tetragonal niobia (Nb2O5) (I4/m, #87) by DFT (r2SCAN) → volume 16 Å³ per atom [experiment: Nb2O5 (C2/c): volume = 11.91 Å³/atom (diffraction)]
monoclinic ZrPtBa3Se3S3 (Cc, #9) by DFT (r2SCAN) → energy of formation -1.9 eV per atom
triclinic Sn2RaO5 (P-1, #2) by hybrid DFT (HSE06) → energy of formation -2.0 eV per atom
(C3AsN3F8)3(C3AsN3IF7) (P1), (-112) surface by r2SCAN+rVV10 → surface energy 0.1 J/m²